crystal & symmetry & system & method & remark & result & experiment \\
\hline
SiO2 & P21/c & B substituting for Si (site 3 of 4), 1 in 16 & r²SCAN+D3(BJ) & - & calculated max. energy gap near E$_F$ 5.883 eV; calculated electronic gap between occupied and empty levels 0.346 eV & undoped SiO2 (phase not stated): band gap = 9.0 eV (300 K) \\
ZrSbSe & C2/m & Pb substitutional on Sb (PbSb), 1 in 10 & DFT (r2SCAN) & - & cell length a 6.823 Å; cell parameter along the b axis 13.23 Å; c-axis length 3.781 Å; doped-site bond distance d$_{avg}$, averaged over the 6 nearest neighbours 3.041 Å; change in average atomic volume 0.327 % & - \\
ZnMgSrGe$_2$ & I-4m2 & (100) facet, 4.4 Å film & DFT (r2SCAN) & - & electronic density of states near the Fermi level (within about 0.2 eV) 0.334 states/eV per atom & - \\
Ga$_6$Nb$_{12}$BC$_5$ & P-31m & - & SevenNet-l3i5 (machine-learned potential) & - & volume per atom 14.9 Å³ per atom & - \\
NiCO$_5$ & P1 & isolated sheet, 1 layer & rVV10 & doubtful: the run may have ended in a false, metastable or unconverged electronic or spin state & hole effective mass (harmonic mean over directions) 1.915 m_e; maximum site-projected spin moment 1.092 μB & - \\
NbPtS2Se2 & Pm & sheet, 1 layer & r²SCAN+D3(BJ) & - & cleaving energy 0.46 J m⁻² & - \\
Mg2VO4 & Fd-3m & Zr substituting for Mg, 1 in 8 & DFT (PBEsol) & - & cell length a 8.426 Å; doped-site bond distance d$_{avg}$, averaged over the 6 nearest neighbours 2.088 Å; change in average atomic volume 3.574 % & - \\
PdRu$_6$Nb$_5$ & Immm & (001) facet, 19.1 Å film & r²SCAN+SOC & doubtful: it includes the strain energy of another functional's geometry & γ$_{surf}$ 2.60 J m⁻² & - \\
Al$_2$GaMn & I4/mmm & - & DFT (PBEsol) & without LO-TO splitting & top zone-centre optical mode 391 cm⁻¹ & - \\
SnPb$_3$S$_4$ & P2$_1$/m & neutral vacant Pb site (VPb) (site 3 of 3), 32-atom cell, from the pure elements & r²SCAN+rVV10 & doubtful: it includes the strain energy of another functional's geometry & formation enthalpy 1.58 eV & - \\
ZnCd$_3$Mg$_2$Te$_6$ & Cm & - & hybrid DFT (HSE06) & - & calculated max. energy gap near E$_F$ 2.059 eV; calculated electronic gap between occupied and empty levels 2.059 eV & - \\
MgSiTe4Tl2(100) surface & I-42m & film thickness 8.3 Å & r²SCAN+SOC & doubtful: it includes the strain energy of another functional's geometry & γ$_{surf}$ 0.17 J m⁻² & - \\
Zn2SiO4 & I-42d & Pt substituting for Si, 1 in 4 & PET-OMat-S+D3(BJ) (machine-learned potential) & - & ΔE$_{sub}$ 10.95 eV & - \\
Ni$_4$Ca$_2$PAs$_3$ & P-4m2 & S substitutional on P (SP), 1 in 4 & DFT (r2SCAN) & - & ΔE$_{sub}$ -0.04 eV & - \\
AlAgLa$_4$ & P4/mmm & (110) facet, 10.9 Å film & r²SCAN+SOC & - & electronic density of states near the Fermi level (within about 0.2 eV) 1.188 states/eV per atom & - \\
Pd$_3$HfTe$_7$Se & P3m1 & Br substitutional on Te (BrTe) (site 2 of 7), 1 in 21 & PET-OMAD-S (machine-learned potential) & doubtful: it includes the strain energy of another functional's geometry & ΔE$_{sub}$ -0.27 eV & - \\
Zn$_3$LaSi & I4mm & (100) facet, 4.2 Å film & DFT (r2SCAN) & - & γ$_{surf}$ 1.25 J m⁻² & - \\
α-PbO2-type TiO$_2$ & - & Rh substitutional on Ti (RhTi), 1 in 8 & PBEsol+DMFT & - & largest screened d-shell local moment in the paramagnetic phase 0.776 μB; instantaneous d-shell moment (maximum over sites) 1.395 μB & - \\
Hg$_2$Mg$_2$SeTe$_3$ & Pm & - & BLYP+D3 & - & volume per atom 33.2 Å³ per atom & - \\
Zn$_2$HgMg$_2$Se$_5$ & I-4m2 & P substitutional on Se (PSe) (next to 4 Mg), 1 in 25 & DFT (PBEsol) & doubtful & net spin magnetic moment per cell 0.353 μB; maximum site-projected spin moment 0.093 μB & - \\
B-type Sc$_2$O$_3$ & - & Ru substitutional on Sc (RuSc) (site 2 of 3), 1 in 12 & r²SCAN+D3(BJ) & - & ΔE$_{sub}$ 8.54 eV & - \\
SnCuNb & Pnma & (010) facet, 7.8 Å film & HSEsol+SOC & - & workfunction 4.31 eV & - \\
MgBa$_2$H$_6$ & P-3m1 & - & DFT (r2SCAN) & - & cell length a 5.685 Å; c-axis length 4.513 Å; crystal density 4.009 g/cm³; mean nearest-neighbor separation 2.137 Å; mean interatomic distance between barium and its 12 nearest neighbouring atoms 2.808 Å & a = 5.726, c = 4.515 Å (powder, diffraction) \\
AgKRbP & P2$_1$/m & neutral vacant K site (VK), 32-atom cell & DFT (PBEsol) & doubtful: the moment doesn't fit the electron count, so bands are partly filled on this k-mesh & net spin magnetic moment per cell 0.751 μB; maximum site-projected spin moment 0.096 μB & - \\